KY(TeO3)2 (Pnma): calculated and measured properties

Volume. Calculations give 19.06 Å³/atom with B3LYP, 18.75 Å³/atom with GGA-PBE, 17.07 Å³/atom with GGA-PBEsol, 17.01 Å³/atom with r²SCAN+D3, 20.03 Å³/atom with revPBE, 15.81 Å³/atom with DFT-LDA, 17.13 Å³/atom with optB86b-vdW, 18.14 Å³/atom with PBE0, 17.61 Å³/atom with r2SCAN meta-GGA, 17.53 Å³/atom with MS2, 17.15 Å³/atom with r²SCAN+D4, 16.6 Å³/atom with HSE06+D3, 18.21 Å³/atom with HSE06 hybrid DFT and 17.33 Å³/atom with revPBE+D3. Experiment gives 17.39 Å³/atom (298 K, diffraction).